formula  symmetry  system  theory  remark  result  experiment
monoclinic Sr2V3O9  Cc, #9  -  r²SCAN+U  -  energy of a vacancy of O in a face 3.04 eV  -
tetragonal W2Al  I4/mmm, #139  (105) face  DFT (r2SCAN)  -  work function 4.36 eV  -
orthorhombic Ca2ZrO4  Pbca, #61  -  DFT (r2SCAN)  -  electronic permittivity by r2SCAN 3.82  -
orthorhombic Mo2RuB2  Pnnm, #58  (010) face  DFT (r2SCAN)  -  work function 5.01 eV  -
orthorhombic ScVO3  Pnma, #62  -  r²SCAN+U  -  energy of a vacancy of O in a face 4.72 eV  -
monoclinic InIBr  C2, #5  -  r²SCAN+rVV10  -  computed least direct gap 2.67 eV  -
rhombohedral ordered Ga0.5Al0.5As0.5P0.5  R3m, #160  -  r²SCAN+rVV10  -  volume 21.4 Å³/atom  -
Fe5Co3  Im-3m  (310) surface  RPBE  -  surface energy 2.40 J/m2  -
monoclinic NaYMgWO6  P2_1, #4  V_O[0] center, O-rich  DFT (r2SCAN)  -  defect formation energy 5.94 eV  -
trigonal LiGdCu2P2  P-3m1, #164  -  DFT (r2SCAN)  the magnetic order is undecided  net moment 1.17 μB/atom  -
tetragonal Ti5Co2Zn4  I4/mmm, #139  -  DFT (r2SCAN)  -  shear modulus 65 GPa; Young's modulus 167 GPa  -
monoclinic TlSn4S8  C2/m, #12  -  r²SCAN+rVV10  -  bulk modulus 27 GPa  -
rhombohedral Bi3InTe4  R-3m, #166  -  vdW-DF3-opt2  -  density 7.75 g/cm³; energy above competing phases 18 meV/atom; states at Fermi level 0.61 per eV per atom  -
monoclinic BaP2  P2_1/c, #14  -  hybrid DFT (HSE06)  -  computed band gap 1.12 eV  -
orthorhombic LiNb2O5  Cmcm, #63  (023) face  DFT (r2SCAN)  -  surface energy 0.84 J/m2  -
Rb3GdBr6  C2  -  r²SCAN+rVV10  -  shear modulus 4 GPa; Young's modulus 11 GPa  -
monoclinic Nd2AlGe2As4  C2/m, #12  (001) face  RPBE  -  adsorption energy of H by RPBE 0.59 eV  -
monoclinic Ti4TaIr  C2/m, #12  (101) face  DFT (r2SCAN)  -  surface energy 2.32 J/m2  -
rhombohedral ZnGaAsS  R3m, #160  C_As center  the study of a defect (r²SCAN, against HSE06's band edges)  -  defect's formation energy in mid-gap, under the growth that favours it 1.20 eV  -
hcp hafnium metal  -  non-spin-polarized  DFT (r2SCAN)  -  volume 22.4 Å³/atom  Hf (P63/mmc): volume = 22.35 Å³/atom (diffraction)
spinel disodium molybdate  -  V_Mo[0] center  DFT (r2SCAN)  -  change of the net moment by a vacancy 0.00 μB  -
monoclinic Ba5SrO6  C2/m, #12  -  r²SCAN+rVV10  -  volume 20.3 Å³/atom  -
monoclinic Sc12Al11AsN24  Pm, #6  -  hybrid DFT (HSE06)  -  net moment 0.00 μB/atom  -
monoclinic BaNiSi  P2_1/c, #14  -  DFT (r2SCAN)  -  volume 23.8 Å³/atom  -